Simulation summary

When monoclinic methylammonium hexafluorosilicate (C2/c) (at p = 3 GPa) is calculated with r2SCAN+rVV10, the volume is 7.4 Å³/atom.
We ran SevenNet-l3i5 (machine-learned potential) on tetragonal Cu2USi2 (P4/nmm) (under biaxial strain of +2% in the (100) plane) and found that its volume is 15.7 Å³/atom. Experimentally, unstrained Cu2USi2 (I4/mmm) has a volume of 15.75 Å³/atom (diffraction).
We ran GAM on kesterite Cu2ZnSnSe4 (I-4) and found that its volume is 25.5 Å³/atom. In the lab, Cu2ZnSnSe4 (I-42m) shows a volume of 22.93 Å³/atom (diffraction).
We ran rev-vdW-DF2 on monoclinic Mo2WTaS8 (Cm) (under biaxial strain of -1.2% in the (100) plane) and found that its volume is 17.8 Å³/atom.
When tetragonal CuCaAsF (P4/nmm) (+0.5% axial strain in the [100] direction) is calculated with PBEsol, the volume is 16.0 Å³/atom.
We ran PBEsol on orthorhombic CoZrGe (Pnma) (-2% axial strain in the [010] direction) and found that its volume is 14.9 Å³/atom.
We ran PBEsol on TaAu2 (Immm) and found that its volume is 16.8 Å³/atom.
When orthorhombic CrTi2Si6 (C222) is calculated with BEEF-vdW, the volume is 13.3 Å³/atom.
When rhombohedral In3Ni8Ag (R3m) is calculated with r2SCAN, the volume is 13.3 Å³/atom.
We ran PET-MAD-S 1.6 (machine-learned potential) on triclinic SnAg2GeSi2P6 (P1) (ordered P1 structure with 71% unlike-atom pairs) and found that its volume is 21.0 Å³/atom.
We ran r2SCAN on MoN (Pnma) (-0.8% uniaxial strain along [001]) and found that its volume is 10.1 Å³/atom. In experiments on unstrained MoN (P63mc), the volume is 10.01 Å³/atom (diffraction).
When B3Al5As3Sb5 (R3m) is calculated with vdW-DF2, the volume is 25.1 Å³/atom.
When trigonal NbTa5 (P-3m1) (-0.75% axial strain in the [0001] direction) is calculated with PBEsol, the volume is 17.6 Å³/atom.
When orthorhombic Sn3TiO8 (Immm) (under biaxial strain of +1% in the (001) plane) is calculated with PBEsol, the volume is 12.0 Å³/atom.
When monoclinic Ni6Rh3V2Ta (C2/m) is calculated with MACE-MPA-0 (machine-learned potential), the volume is 12.7 Å³/atom.
When orthorhombic CuCoRu2Ti4 (Amm2) is calculated with r2SCAN, the volume is 14.0 Å³/atom.